Simulation summary

ordered Cs<sub>2</sub>Ga<sub>0.5</sub>Al<sub>0.5</sub>Bi<sub>2</sub> [No. 62], temperature: 300; Boltzmann equation in PET-MAD, on a structure that the potential relaxed and DFT didn't; relative coherence contribution to the lattice thermal conductivity at 300 K (BTE, machine-learned potential) 27.74 %; fractional four-phonon scattering rate Γ<sub>4</sub>/Γ<sub>tot</sub> of heat-carrying phonons at 300 K from the Boltzmann transport equation (BTE) using an ML interatomic potential 16.7 %; MLIP-BTE mean free path Λ<sub>50</sub> at 50% thermal conductivity accumulation at 300 K 10.6 nm; a-axis lattice thermal conductivity at 300 K (BTE, machine-learned potential) 0.19 W m-1 K-1; lattice thermal conductivity along the b axis at 300 K from the Boltzmann transport equation with a machine-learning potential 0.20 W m-1 K-1; MLIP-based BTE lattice thermal conductivity along c at 300 K 0.24 W m-1 K-1
TaCu<sub>3</sub>Te<sub>3</sub>Se [No. 160], temperature: 300; Boltzmann equation in PET-MAD, on a structure that the potential relaxed and DFT didn't; relative coherence contribution to the lattice thermal conductivity at 300 K (BTE, machine-learned potential) 1.12 %; fractional four-phonon scattering rate Γ<sub>4</sub>/Γ<sub>tot</sub> of heat-carrying phonons at 300 K from the Boltzmann transport equation (BTE) using an ML interatomic potential 10.7 %; MLIP-BTE mean free path Λ<sub>50</sub> at 50% thermal conductivity accumulation at 300 K 121.3 nm; a-axis lattice thermal conductivity at 300 K (BTE, machine-learned potential) 5.07 W m-1 K-1; lattice thermal conductivity along the b axis at 300 K from the Boltzmann transport equation with a machine-learning potential 5.07 W m-1 K-1; MLIP-based BTE lattice thermal conductivity along c at 300 K 5.64 W m-1 K-1
LiBC [No. 194], temperature: 300; Boltzmann equation in PET-MAD, on a structure that the potential relaxed and DFT didn't; relative coherence contribution to the lattice thermal conductivity at 300 K (BTE, machine-learned potential) 0.00 %; fractional four-phonon scattering rate Γ<sub>4</sub>/Γ<sub>tot</sub> of heat-carrying phonons at 300 K from the Boltzmann transport equation (BTE) using an ML interatomic potential 11.0 %; MLIP-BTE mean free path Λ<sub>50</sub> at 50% thermal conductivity accumulation at 300 K 32.0 nm; a-axis lattice thermal conductivity at 300 K (BTE, machine-learned potential) 106.21 W m-1 K-1; lattice thermal conductivity along the b axis at 300 K from the Boltzmann transport equation with a machine-learning potential 106.21 W m-1 K-1; MLIP-based BTE lattice thermal conductivity along c at 300 K 18.94 W m-1 K-1
Be<sub>3</sub>CuBS<sub>5</sub> [No. 1], temperature: 300; Boltzmann equation in PET-MAD, on a structure that the potential relaxed and DFT didn't; relative coherence contribution to the lattice thermal conductivity at 300 K (BTE, machine-learned potential) 1.15 %; fractional four-phonon scattering rate Γ<sub>4</sub>/Γ<sub>tot</sub> of heat-carrying phonons at 300 K from the Boltzmann transport equation (BTE) using an ML interatomic potential 5.5 %; MLIP-BTE mean free path Λ<sub>50</sub> at 50% thermal conductivity accumulation at 300 K 186.6 nm; a-axis lattice thermal conductivity at 300 K (BTE, machine-learned potential) 16.57 W m-1 K-1; lattice thermal conductivity along the b axis at 300 K from the Boltzmann transport equation with a machine-learning potential 15.25 W m-1 K-1; MLIP-based BTE lattice thermal conductivity along c at 300 K 17.33 W m-1 K-1
UMnPbSrO<sub>6</sub> [No. 7], temperature: 300; Boltzmann equation in PET-OMat, on a structure that the potential relaxed and DFT didn't; relative coherence contribution to the lattice thermal conductivity at 300 K (BTE, machine-learned potential) 47.52 %; fractional four-phonon scattering rate Γ<sub>4</sub>/Γ<sub>tot</sub> of heat-carrying phonons at 300 K from the Boltzmann transport equation (BTE) using an ML interatomic potential 12.7 %; MLIP-BTE mean free path Λ<sub>50</sub> at 50% thermal conductivity accumulation at 300 K 1.2 nm; a-axis lattice thermal conductivity at 300 K (BTE, machine-learned potential) 0.96 W m-1 K-1; lattice thermal conductivity along the b axis at 300 K from the Boltzmann transport equation with a machine-learning potential 1.07 W m-1 K-1; MLIP-based BTE lattice thermal conductivity along c at 300 K 1.06 W m-1 K-1
AlGaO<sub>3</sub> [No. 148], temperature: 300; Boltzmann equation in PET-MAD, on a structure that the potential relaxed and DFT didn't; relative coherence contribution to the lattice thermal conductivity at 300 K (BTE, machine-learned potential) 3.16 %; fractional four-phonon scattering rate Γ<sub>4</sub>/Γ<sub>tot</sub> of heat-carrying phonons at 300 K from the Boltzmann transport equation (BTE) using an ML interatomic potential 4.5 %; MLIP-BTE mean free path Λ<sub>50</sub> at 50% thermal conductivity accumulation at 300 K 50.8 nm; a-axis lattice thermal conductivity at 300 K (BTE, machine-learned potential) 14.18 W m-1 K-1; lattice thermal conductivity along the b axis at 300 K from the Boltzmann transport equation with a machine-learning potential 14.18 W m-1 K-1; MLIP-based BTE lattice thermal conductivity along c at 300 K 16.64 W m-1 K-1
AgMgP [No. 216], temperature: 300; Boltzmann equation in PET-MAD, on a structure that the potential relaxed and DFT didn't; relative coherence contribution to the lattice thermal conductivity at 300 K (BTE, machine-learned potential) 2.69 %; fractional four-phonon scattering rate Γ<sub>4</sub>/Γ<sub>tot</sub> of heat-carrying phonons at 300 K from the Boltzmann transport equation (BTE) using an ML interatomic potential 22.7 %; MLIP-BTE mean free path Λ<sub>50</sub> at 50% thermal conductivity accumulation at 300 K 72.9 nm; a-axis lattice thermal conductivity at 300 K (BTE, machine-learned potential) 4.37 W m-1 K-1; lattice thermal conductivity along the b axis at 300 K from the Boltzmann transport equation with a machine-learning potential 4.37 W m-1 K-1; MLIP-based BTE lattice thermal conductivity along c at 300 K 4.37 W m-1 K-1
Hf<sub>2</sub>La<sub>2</sub>O<sub>7</sub> [No. 227], temperature: 300; Boltzmann equation in PET-MAD, on a structure that the potential relaxed and DFT didn't; relative coherence contribution to the lattice thermal conductivity at 300 K (BTE, machine-learned potential) 25.41 %; fractional four-phonon scattering rate Γ<sub>4</sub>/Γ<sub>tot</sub> of heat-carrying phonons at 300 K from the Boltzmann transport equation (BTE) using an ML interatomic potential 14.8 %; MLIP-BTE mean free path Λ<sub>50</sub> at 50% thermal conductivity accumulation at 300 K 5.0 nm; a-axis lattice thermal conductivity at 300 K (BTE, machine-learned potential) 2.32 W m-1 K-1; lattice thermal conductivity along the b axis at 300 K from the Boltzmann transport equation with a machine-learning potential 2.32 W m-1 K-1; MLIP-based BTE lattice thermal conductivity along c at 300 K 2.32 W m-1 K-1
SnBeP<sub>2</sub> [No. 26], temperature: 300; Boltzmann equation in PET-MAD, on a structure that the potential relaxed and DFT didn't; relative coherence contribution to the lattice thermal conductivity at 300 K (BTE, machine-learned potential) 0.11 %; fractional four-phonon scattering rate Γ<sub>4</sub>/Γ<sub>tot</sub> of heat-carrying phonons at 300 K from the Boltzmann transport equation (BTE) using an ML interatomic potential 6.3 %; MLIP-BTE mean free path Λ<sub>50</sub> at 50% thermal conductivity accumulation at 300 K 243.6 nm; a-axis lattice thermal conductivity at 300 K (BTE, machine-learned potential) 50.35 W m-1 K-1; lattice thermal conductivity along the b axis at 300 K from the Boltzmann transport equation with a machine-learning potential 26.08 W m-1 K-1; MLIP-based BTE lattice thermal conductivity along c at 300 K 26.96 W m-1 K-1
Pt<sub>3</sub>Ca<sub>2</sub>O<sub>8</sub> [No. 166], temperature: 300; Boltzmann equation in PET-MAD, on a structure that the potential relaxed and DFT didn't; relative coherence contribution to the lattice thermal conductivity at 300 K (BTE, machine-learned potential) 1.15 %; fractional four-phonon scattering rate Γ<sub>4</sub>/Γ<sub>tot</sub> of heat-carrying phonons at 300 K from the Boltzmann transport equation (BTE) using an ML interatomic potential 3.2 %; MLIP-BTE mean free path Λ<sub>50</sub> at 50% thermal conductivity accumulation at 300 K 103.3 nm; a-axis lattice thermal conductivity at 300 K (BTE, machine-learned potential) 26.04 W m-1 K-1; lattice thermal conductivity along the b axis at 300 K from the Boltzmann transport equation with a machine-learning potential 26.04 W m-1 K-1; MLIP-based BTE lattice thermal conductivity along c at 300 K 13.40 W m-1 K-1
BeSiF<sub>6</sub> [No. 148], temperature: 300; Boltzmann equation in PET-MAD, on a structure that the potential relaxed and DFT didn't; relative coherence contribution to the lattice thermal conductivity at 300 K (BTE, machine-learned potential) 17.32 %; fractional four-phonon scattering rate Γ<sub>4</sub>/Γ<sub>tot</sub> of heat-carrying phonons at 300 K from the Boltzmann transport equation (BTE) using an ML interatomic potential 10.7 %; MLIP-BTE mean free path Λ<sub>50</sub> at 50% thermal conductivity accumulation at 300 K 4.5 nm; a-axis lattice thermal conductivity at 300 K (BTE, machine-learned potential) 4.48 W m-1 K-1; lattice thermal conductivity along the b axis at 300 K from the Boltzmann transport equation with a machine-learning potential 4.48 W m-1 K-1; MLIP-based BTE lattice thermal conductivity along c at 300 K 6.08 W m-1 K-1
YPS [No. 62], temperature: 300; Boltzmann equation in PET-MAD, on a structure that the potential relaxed and DFT didn't; relative coherence contribution to the lattice thermal conductivity at 300 K (BTE, machine-learned potential) 3.93 %; fractional four-phonon scattering rate Γ<sub>4</sub>/Γ<sub>tot</sub> of heat-carrying phonons at 300 K from the Boltzmann transport equation (BTE) using an ML interatomic potential 4.7 %; MLIP-BTE mean free path Λ<sub>50</sub> at 50% thermal conductivity accumulation at 300 K 24.3 nm; a-axis lattice thermal conductivity at 300 K (BTE, machine-learned potential) 6.14 W m-1 K-1; lattice thermal conductivity along the b axis at 300 K from the Boltzmann transport equation with a machine-learning potential 8.53 W m-1 K-1; MLIP-based BTE lattice thermal conductivity along c at 300 K 3.39 W m-1 K-1
Ni<sub>3</sub>B<sub>2</sub>O<sub>6</sub> [No. 58], temperature: 300; Boltzmann equation in PET-OMat, on a structure that the potential relaxed and DFT didn't; relative coherence contribution to the lattice thermal conductivity at 300 K (BTE, machine-learned potential) 3.64 %; fractional four-phonon scattering rate Γ<sub>4</sub>/Γ<sub>tot</sub> of heat-carrying phonons at 300 K from the Boltzmann transport equation (BTE) using an ML interatomic potential 3.9 %; MLIP-BTE mean free path Λ<sub>50</sub> at 50% thermal conductivity accumulation at 300 K 38.3 nm; a-axis lattice thermal conductivity at 300 K (BTE, machine-learned potential) 9.16 W m-1 K-1; lattice thermal conductivity along the b axis at 300 K from the Boltzmann transport equation with a machine-learning potential 9.98 W m-1 K-1; MLIP-based BTE lattice thermal conductivity along c at 300 K 8.96 W m-1 K-1
PdRaO<sub>3</sub> [No. 185], temperature: 300; Boltzmann equation in PET-MAD, on a structure that the potential relaxed and DFT didn't; relative coherence contribution to the lattice thermal conductivity at 300 K (BTE, machine-learned potential) 4.22 %; fractional four-phonon scattering rate Γ<sub>4</sub>/Γ<sub>tot</sub> of heat-carrying phonons at 300 K from the Boltzmann transport equation (BTE) using an ML interatomic potential 7.8 %; MLIP-BTE mean free path Λ<sub>50</sub> at 50% thermal conductivity accumulation at 300 K 20.8 nm; a-axis lattice thermal conductivity at 300 K (BTE, machine-learned potential) 1.89 W m-1 K-1; lattice thermal conductivity along the b axis at 300 K from the Boltzmann transport equation with a machine-learning potential 1.89 W m-1 K-1; MLIP-based BTE lattice thermal conductivity along c at 300 K 19.09 W m-1 K-1
NiHg<sub>3</sub>K<sub>2</sub>O<sub>6</sub> [No. 148], temperature: 300; Boltzmann equation in PET-MAD, on a structure that the potential relaxed and DFT didn't; relative coherence contribution to the lattice thermal conductivity at 300 K (BTE, machine-learned potential) 8.94 %; fractional four-phonon scattering rate Γ<sub>4</sub>/Γ<sub>tot</sub> of heat-carrying phonons at 300 K from the Boltzmann transport equation (BTE) using an ML interatomic potential 12.8 %; MLIP-BTE mean free path Λ<sub>50</sub> at 50% thermal conductivity accumulation at 300 K 19.1 nm; a-axis lattice thermal conductivity at 300 K (BTE, machine-learned potential) 1.38 W m-1 K-1; lattice thermal conductivity along the b axis at 300 K from the Boltzmann transport equation with a machine-learning potential 1.38 W m-1 K-1; MLIP-based BTE lattice thermal conductivity along c at 300 K 3.37 W m-1 K-1
AlCdAsTe [No. 25], temperature: 300; Boltzmann equation in PET-MAD, on a structure that the potential relaxed and DFT didn't; relative coherence contribution to the lattice thermal conductivity at 300 K (BTE, machine-learned potential) 0.32 %; fractional four-phonon scattering rate Γ<sub>4</sub>/Γ<sub>tot</sub> of heat-carrying phonons at 300 K from the Boltzmann transport equation (BTE) using an ML interatomic potential 17.1 %; MLIP-BTE mean free path Λ<sub>50</sub> at 50% thermal conductivity accumulation at 300 K 150.1 nm; a-axis lattice thermal conductivity at 300 K (BTE, machine-learned potential) 10.47 W m-1 K-1; lattice thermal conductivity along the b axis at 300 K from the Boltzmann transport equation with a machine-learning potential 9.64 W m-1 K-1; MLIP-based BTE lattice thermal conductivity along c at 300 K 6.65 W m-1 K-1
Ru<sub>4</sub>ThAs<sub>12</sub> [No. 204], temperature: 300, grain: 50; Boltzmann equation in PET-MAD, on a structure that the potential relaxed and DFT didn't; relative coherence contribution to the lattice thermal conductivity at 300 K (BTE, machine-learned potential) 6.87 %; fractional four-phonon scattering rate Γ<sub>4</sub>/Γ<sub>tot</sub> of heat-carrying phonons at 300 K from the Boltzmann transport equation (BTE) using an ML interatomic potential 7.7 %; MLIP-BTE mean free path Λ<sub>50</sub> at 50% thermal conductivity accumulation at 300 K 18.9 nm; a-axis lattice thermal conductivity at 300 K (BTE, machine-learned potential) 3.59 W m-1 K-1; lattice thermal conductivity along the b axis at 300 K from the Boltzmann transport equation with a machine-learning potential 3.59 W m-1 K-1; MLIP-based BTE lattice thermal conductivity along c at 300 K 3.59 W m-1 K-1
CuInTe2 [P-4m2], temperature: 300; Boltzmann equation in PET-MAD, on a structure that the potential relaxed and DFT didn't; relative coherence contribution to the lattice thermal conductivity at 300 K (BTE, machine-learned potential) 0.45 %; fractional four-phonon scattering rate Γ<sub>4</sub>/Γ<sub>tot</sub> of heat-carrying phonons at 300 K from the Boltzmann transport equation (BTE) using an ML interatomic potential 20.6 %; MLIP-BTE mean free path Λ<sub>50</sub> at 50% thermal conductivity accumulation at 300 K 120.3 nm; a-axis lattice thermal conductivity at 300 K (BTE, machine-learned potential) 10.31 W m-1 K-1; lattice thermal conductivity along the b axis at 300 K from the Boltzmann transport equation with a machine-learning potential 10.31 W m-1 K-1; MLIP-based BTE lattice thermal conductivity along c at 300 K 8.50 W m-1 K-1; vs experimental value: CuInTe2 (I-42d): thermal conductivity 5.5 W/(m K) (polycrystal, 300 K); CuInTe2 (I-42d): thermal conductivity 4.8 W/(m K) (300 K, less the electrons' part)
AlBeAsPo [No. 160], temperature: 300; Boltzmann equation in PET-MAD, on a structure that the potential relaxed and DFT didn't; relative coherence contribution to the lattice thermal conductivity at 300 K (BTE, machine-learned potential) 0.00 %; fractional four-phonon scattering rate Γ<sub>4</sub>/Γ<sub>tot</sub> of heat-carrying phonons at 300 K from the Boltzmann transport equation (BTE) using an ML interatomic potential 11.0 %; MLIP-BTE mean free path Λ<sub>50</sub> at 50% thermal conductivity accumulation at 300 K 196.5 nm; a-axis lattice thermal conductivity at 300 K (BTE, machine-learned potential) 52.14 W m-1 K-1; lattice thermal conductivity along the b axis at 300 K from the Boltzmann transport equation with a machine-learning potential 52.14 W m-1 K-1; MLIP-based BTE lattice thermal conductivity along c at 300 K 36.12 W m-1 K-1
GeSi2N4 [Fd-3m], temperature: 300; Boltzmann equation in PET-MAD, on a structure that the potential relaxed and DFT didn't; relative coherence contribution to the lattice thermal conductivity at 300 K (BTE, machine-learned potential) 2.25 %; fractional four-phonon scattering rate Γ<sub>4</sub>/Γ<sub>tot</sub> of heat-carrying phonons at 300 K from the Boltzmann transport equation (BTE) using an ML interatomic potential 1.2 %; MLIP-BTE mean free path Λ<sub>50</sub> at 50% thermal conductivity accumulation at 300 K 213.9 nm; a-axis lattice thermal conductivity at 300 K (BTE, machine-learned potential) 79.03 W m-1 K-1; lattice thermal conductivity along the b axis at 300 K from the Boltzmann transport equation with a machine-learning potential 79.03 W m-1 K-1; MLIP-based BTE lattice thermal conductivity along c at 300 K 79.03 W m-1 K-1
AlGeP [No. 156], temperature: 300; Boltzmann equation in PET-MAD, on a structure that the potential relaxed and DFT didn't; relative coherence contribution to the lattice thermal conductivity at 300 K (BTE, machine-learned potential) 0.77 %; fractional four-phonon scattering rate Γ<sub>4</sub>/Γ<sub>tot</sub> of heat-carrying phonons at 300 K from the Boltzmann transport equation (BTE) using an ML interatomic potential 8.6 %; MLIP-BTE mean free path Λ<sub>50</sub> at 50% thermal conductivity accumulation at 300 K 99.8 nm; a-axis lattice thermal conductivity at 300 K (BTE, machine-learned potential) 43.00 W m-1 K-1; lattice thermal conductivity along the b axis at 300 K from the Boltzmann transport equation with a machine-learning potential 43.00 W m-1 K-1; MLIP-based BTE lattice thermal conductivity along c at 300 K 18.32 W m-1 K-1
CsSr2I4Cl [Cmcm], temperature: 300; Boltzmann equation in PET-MAD, on a structure that the potential relaxed and DFT didn't; relative coherence contribution to the lattice thermal conductivity at 300 K (BTE, machine-learned potential) 17.50 %; fractional four-phonon scattering rate Γ<sub>4</sub>/Γ<sub>tot</sub> of heat-carrying phonons at 300 K from the Boltzmann transport equation (BTE) using an ML interatomic potential 16.9 %; MLIP-BTE mean free path Λ<sub>50</sub> at 50% thermal conductivity accumulation at 300 K 8.1 nm; a-axis lattice thermal conductivity at 300 K (BTE, machine-learned potential) 0.75 W m-1 K-1; lattice thermal conductivity along the b axis at 300 K from the Boltzmann transport equation with a machine-learning potential 0.29 W m-1 K-1; MLIP-based BTE lattice thermal conductivity along c at 300 K 0.46 W m-1 K-1
BeZnS<sub>2</sub> [No. 115], temperature: 300; Boltzmann equation in PET-MAD, on a structure that the potential relaxed and DFT didn't; relative coherence contribution to the lattice thermal conductivity at 300 K (BTE, machine-learned potential) 0.20 %; fractional four-phonon scattering rate Γ<sub>4</sub>/Γ<sub>tot</sub> of heat-carrying phonons at 300 K from the Boltzmann transport equation (BTE) using an ML interatomic potential 6.7 %; MLIP-BTE mean free path Λ<sub>50</sub> at 50% thermal conductivity accumulation at 300 K 146.8 nm; a-axis lattice thermal conductivity at 300 K (BTE, machine-learned potential) 34.69 W m-1 K-1; lattice thermal conductivity along the b axis at 300 K from the Boltzmann transport equation with a machine-learning potential 34.69 W m-1 K-1; MLIP-based BTE lattice thermal conductivity along c at 300 K 21.93 W m-1 K-1
Cu<sub>2</sub>Pb<sub>8</sub>O<sub>9</sub> [No. 1], temperature: 300; Boltzmann equation in PET-MAD, on a structure that the potential relaxed and DFT didn't; relative coherence contribution to the lattice thermal conductivity at 300 K (BTE, machine-learned potential) 48.02 %; fractional four-phonon scattering rate Γ<sub>4</sub>/Γ<sub>tot</sub> of heat-carrying phonons at 300 K from the Boltzmann transport equation (BTE) using an ML interatomic potential 16.6 %; MLIP-BTE mean free path Λ<sub>50</sub> at 50% thermal conductivity accumulation at 300 K 4.4 nm; a-axis lattice thermal conductivity at 300 K (BTE, machine-learned potential) 0.85 W m-1 K-1; lattice thermal conductivity along the b axis at 300 K from the Boltzmann transport equation with a machine-learning potential 0.30 W m-1 K-1; MLIP-based BTE lattice thermal conductivity along c at 300 K 0.54 W m-1 K-1
CoAg<sub>2</sub>IO<sub>6</sub> [No. 146], temperature: 300; Boltzmann equation in PET-MAD, on a structure that the potential relaxed and DFT didn't; relative coherence contribution to the lattice thermal conductivity at 300 K (BTE, machine-learned potential) 13.00 %; fractional four-phonon scattering rate Γ<sub>4</sub>/Γ<sub>tot</sub> of heat-carrying phonons at 300 K from the Boltzmann transport equation (BTE) using an ML interatomic potential 9.0 %; MLIP-BTE mean free path Λ<sub>50</sub> at 50% thermal conductivity accumulation at 300 K 3.5 nm; a-axis lattice thermal conductivity at 300 K (BTE, machine-learned potential) 2.10 W m-1 K-1; lattice thermal conductivity along the b axis at 300 K from the Boltzmann transport equation with a machine-learning potential 2.10 W m-1 K-1; MLIP-based BTE lattice thermal conductivity along c at 300 K 0.93 W m-1 K-1
MgAs<sub>2</sub> [No. 98], temperature: 300; Boltzmann equation in PET-MAD, on a structure that the potential relaxed and DFT didn't; relative coherence contribution to the lattice thermal conductivity at 300 K (BTE, machine-learned potential) 1.14 %; fractional four-phonon scattering rate Γ<sub>4</sub>/Γ<sub>tot</sub> of heat-carrying phonons at 300 K from the Boltzmann transport equation (BTE) using an ML interatomic potential 10.5 %; MLIP-BTE mean free path Λ<sub>50</sub> at 50% thermal conductivity accumulation at 300 K 64.7 nm; a-axis lattice thermal conductivity at 300 K (BTE, machine-learned potential) 5.79 W m-1 K-1; lattice thermal conductivity along the b axis at 300 K from the Boltzmann transport equation with a machine-learning potential 5.79 W m-1 K-1; MLIP-based BTE lattice thermal conductivity along c at 300 K 9.19 W m-1 K-1
SnSi<sub>5</sub> [No. 164], temperature: 300; Boltzmann equation in PET-MAD, on a structure that the potential relaxed and DFT didn't; relative coherence contribution to the lattice thermal conductivity at 300 K (BTE, machine-learned potential) 0.63 %; fractional four-phonon scattering rate Γ<sub>4</sub>/Γ<sub>tot</sub> of heat-carrying phonons at 300 K from the Boltzmann transport equation (BTE) using an ML interatomic potential 8.6 %; MLIP-BTE mean free path Λ<sub>50</sub> at 50% thermal conductivity accumulation at 300 K 78.4 nm; a-axis lattice thermal conductivity at 300 K (BTE, machine-learned potential) 42.72 W m-1 K-1; lattice thermal conductivity along the b axis at 300 K from the Boltzmann transport equation with a machine-learning potential 42.72 W m-1 K-1; MLIP-based BTE lattice thermal conductivity along c at 300 K 12.50 W m-1 K-1
Cu<sub>2</sub>GeO<sub>3</sub> [No. 8], temperature: 300; Boltzmann equation in PET-MAD, on a structure that the potential relaxed and DFT didn't; relative coherence contribution to the lattice thermal conductivity at 300 K (BTE, machine-learned potential) 4.67 %; fractional four-phonon scattering rate Γ<sub>4</sub>/Γ<sub>tot</sub> of heat-carrying phonons at 300 K from the Boltzmann transport equation (BTE) using an ML interatomic potential 16.0 %; MLIP-BTE mean free path Λ<sub>50</sub> at 50% thermal conductivity accumulation at 300 K 27.7 nm; a-axis lattice thermal conductivity at 300 K (BTE, machine-learned potential) 5.19 W m-1 K-1; lattice thermal conductivity along the b axis at 300 K from the Boltzmann transport equation with a machine-learning potential 4.87 W m-1 K-1; MLIP-based BTE lattice thermal conductivity along c at 300 K 8.05 W m-1 K-1
Sn<sub>2</sub>TiPb<sub>4</sub>TeO<sub>13</sub> [No. 4], temperature: 300; Boltzmann equation in PET-MAD, on a structure that the potential relaxed and DFT didn't; relative coherence contribution to the lattice thermal conductivity at 300 K (BTE, machine-learned potential) 67.00 %; fractional four-phonon scattering rate Γ<sub>4</sub>/Γ<sub>tot</sub> of heat-carrying phonons at 300 K from the Boltzmann transport equation (BTE) using an ML interatomic potential 12.0 %; MLIP-BTE mean free path Λ<sub>50</sub> at 50% thermal conductivity accumulation at 300 K 1.0 nm; a-axis lattice thermal conductivity at 300 K (BTE, machine-learned potential) 0.86 W m-1 K-1; lattice thermal conductivity along the b axis at 300 K from the Boltzmann transport equation with a machine-learning potential 0.89 W m-1 K-1; MLIP-based BTE lattice thermal conductivity along c at 300 K 0.99 W m-1 K-1
ordered Ga<sub>0.25</sub>Al<sub>0.75</sub>N [No. 215], temperature: 300, grain: 20; Boltzmann equation in PET-MAD, on a structure that the potential relaxed and DFT didn't; relative coherence contribution to the lattice thermal conductivity at 300 K (BTE, machine-learned potential) 0.80 %; fractional four-phonon scattering rate Γ<sub>4</sub>/Γ<sub>tot</sub> of heat-carrying phonons at 300 K from the Boltzmann transport equation (BTE) using an ML interatomic potential 1.8 %; MLIP-BTE mean free path Λ<sub>50</sub> at 50% thermal conductivity accumulation at 300 K 218.9 nm; a-axis lattice thermal conductivity at 300 K (BTE, machine-learned potential) 119.57 W m-1 K-1; lattice thermal conductivity along the b axis at 300 K from the Boltzmann transport equation with a machine-learning potential 119.57 W m-1 K-1; MLIP-based BTE lattice thermal conductivity along c at 300 K 119.57 W m-1 K-1
GeTe<sub>2</sub> [No. 122], temperature: 300; Boltzmann equation in PET-MAD, on a structure that the potential relaxed and DFT didn't; relative coherence contribution to the lattice thermal conductivity at 300 K (BTE, machine-learned potential) 30.49 %; fractional four-phonon scattering rate Γ<sub>4</sub>/Γ<sub>tot</sub> of heat-carrying phonons at 300 K from the Boltzmann transport equation (BTE) using an ML interatomic potential 26.6 %; MLIP-BTE mean free path Λ<sub>50</sub> at 50% thermal conductivity accumulation at 300 K 11.0 nm; a-axis lattice thermal conductivity at 300 K (BTE, machine-learned potential) 0.16 W m-1 K-1; lattice thermal conductivity along the b axis at 300 K from the Boltzmann transport equation with a machine-learning potential 0.16 W m-1 K-1; MLIP-based BTE lattice thermal conductivity along c at 300 K 0.20 W m-1 K-1
BeZn<sub>3</sub>S<sub>4</sub> [No. 215], temperature: 300; Boltzmann equation in PET-MAD, on a structure that the potential relaxed and DFT didn't; relative coherence contribution to the lattice thermal conductivity at 300 K (BTE, machine-learned potential) 1.35 %; fractional four-phonon scattering rate Γ<sub>4</sub>/Γ<sub>tot</sub> of heat-carrying phonons at 300 K from the Boltzmann transport equation (BTE) using an ML interatomic potential 8.8 %; MLIP-BTE mean free path Λ<sub>50</sub> at 50% thermal conductivity accumulation at 300 K 154.4 nm; a-axis lattice thermal conductivity at 300 K (BTE, machine-learned potential) 19.86 W m-1 K-1; lattice thermal conductivity along the b axis at 300 K from the Boltzmann transport equation with a machine-learning potential 19.86 W m-1 K-1; MLIP-based BTE lattice thermal conductivity along c at 300 K 19.86 W m-1 K-1